[MACE-MPA-0 (machine-learned potential)] tetragonal BaBi2Mn2 (I4/mmm) (remark: not the ground state): cell volume per atom = 28.0 Å³/atom
[LDA] tetragonal Cl6Cs2GeSn (P4/mmm), pressurized to 8 GPa: cell volume per atom = 24.9 Å³/atom
[LDA] orthorhombic OSn (Pmn2_1), pressurized to 3 GPa: cell volume per atom = 15.8 Å³/atom; vs experimental value: OSn (P4/nmm) at ambient pressure: volume = 18.13 Å³/atom (296 K, diffraction)
[LDA] monoclinic Pb4S3Te (Cm) (remark: doubtful): cell volume per atom = 33.1 Å³/atom
[PET-OMat-S (machine-learned potential)] hexagonal AsFe (P6_3/mmc), relaxed from P63/mmc: cell volume per atom = 14.2 Å³/atom; vs experimental value: AsFe (Pnma): volume = 13.82 Å³/atom (diffraction)
[PBEsol] cubic HfKLaNbO6 (F-43m): cell volume per atom = 13.3 Å³/atom
[PET-OMAD-S+D3(BJ) (machine-learned potential)] rhombohedral AlAsInP (R3m), -2% isotropic strain within the (0001) plane: cell volume per atom = 22.8 Å³/atom
[PBE] monoclinic Mg5O6Zn (C2/m), -1% isotropic strain within the (001) plane: cell volume per atom = 9.5 Å³/atom
[MACE-MPA-0 (machine-learned potential)] rhombohedral AlGaN2 (R3m): cell volume per atom = 11.2 Å³/atom
[SevenNet-0 (machine-learned potential)] monoclinic AuCu3Sn4 (P2/m): cell volume per atom = 20.4 Å³/atom
[LDA] tetragonal O9Pb3SnZr2 (P4/mmm), pressurized to 3 GPa: cell volume per atom = 13.5 Å³/atom
[GFN1-xTB (tight binding)] 3R graphite (C): cell volume per atom = 8.5 Å³/atom; vs experimental value: volume = 8.74 Å³/atom (diffraction)